Simulation summary

At the r2SCAN+rVV10 level, O3Sn2 (C2/m) shows a frequency of the highest phonon mode of 707 1/cm and a highest long-wavelength LO phonon frequency ω_LO of 705 1/cm.
According to DFT (r2SCAN), Pt2In2O7 (Fd-3m) has a largest ω_LO among the polar modes of 723 1/cm.
In the lab, B6Ba (Pm-3m) shows a volume of 11.11 Å³/atom (diffraction). At the DFT (r2SCAN) level, B6Ba (Pm-3m) shows a volume of 11.1 A^3/atom.
According to r2SCAN+U, MnO7P2Sr (P21/c) (remark: without LO-TO splitting) has an ω_max(Γ) of 1172 1/cm.
At the r2SCAN+rVV10 level, LaP3Sr3 (P213) shows an energy above the hull (EAH) of 7 meV/atom, a cohesive energy per atom of 4.41 eV/atom and a calculated density of 4.25 g/cm³.
At the r2SCAN+U and HSE06 level, Co2F8Ge (P-1) shows a largest ω_LO among the polar modes of 690 1/cm.
According to DFT (r2SCAN), Cu4Se4Ti (I-42m) (remark: signs depend on the cell's orientation) has a r63 (ionic) of -0.70 pm/V and a r41 (ionic) of -1.03 pm/V.
According to DFT (r2SCAN), Ca4MgN6Si2 (Fddd) has a √⟨u_a²⟩ of Si at 298 K of 0.062 angstrom, a r.m.s. amplitude of vibration of silicon parallel to the b axis at 298 K of 0.068 angstrom, a 298 K rms displacement ⟨u_c²⟩^(1/2) of silicon atoms of 0.064 angstrom, a √⟨u_a²⟩ of N at 298 K of 0.078 angstrom, a r.m.s. amplitude of vibration of nitrogen parallel to the b axis at 298 K of 0.080 angstrom and a 298 K rms displacement ⟨u_c²⟩^(1/2) of nitrogen atoms of 0.090 angstrom.